Ba3B2 (#12); r2SCAN meta-GGA; formation energy: -0.16 eV per atom
ordered ZnGa0.5Al0.5SbSe (#4); r²SCAN+rVV10; total magnetic moment per atom: 0.00 μB/atom
Li2BeCl4 (#121); r2SCAN meta-GGA; atomic volume: 21.7 Å3/atom
RaAu2S2 (#141); r2SCAN meta-GGA; total magnetic moment per atom: 0.00 μB/atom
Tl2BaGeTe4(110) surface (#114); r2SCAN meta-GGA; IP: 4.47 eV
CaMg7V6O14 (R-3); r²SCAN+U; calculated density: 4.43 g cm⁻³; formation energy ΔEcp relative to the most competing phases: 24 meV/atom
CaLaCuFeO5 (#99); r²SCAN+U; modulus of rigidity (G): 46 GPa; Young modulus: 122 GPa
SrMgOS (#63); r2SCAN meta-GGA; formation energy: -2.45 eV per atom
Pb3TiO4 (#11), non-spin-polarized; r²SCAN+U+rVV10; atomic volume: 16.9 Å3/atom
InAl(BO3)2 (R-3); r²SCAN, quasi-harmonic to first order; axial thermal expansivity (1/c)(dc/dT) at 300 K from the r2SCAN meta-GGA: 10.4 10⁻⁶/K
columbite magnesium metaniobate, non-spin-polarized; r2SCAN meta-GGA; theoretical Eg^dir: 2.87 eV; vs experiment: MgNb2O6 (Pbcn): optical gap 4.2 eV (single crystal, 15 K, optical absorption edge)
ScRe2Os2B3C2 (#194); r2SCAN meta-GGA; total magnetic moment per atom: 0.00 μB/atom
AgCuSF6 (#4); r²SCAN+rVV10; maximum on-site magnetic moment: 0.73 μB; spontaneous magnetization: 0.00 T; energy of the lowest non-ferromagnetic order relative to the ferromagnetic state: -55 meV per magnetic atom
double perovskite Cs2AgInF6 (#225); HSEsol; theoretical Eg^dir: 4.05 eV; calculated density: 5.50 g cm⁻³; formation energy ΔEcp relative to the most competing phases: -26 meV/atom
WRh (#51); r2SCAN meta-GGA; K0: 313 GPa
Ti3TaFe2Ru6Ge4 (R-3m); r2SCAN meta-GGA; K0: 228 GPa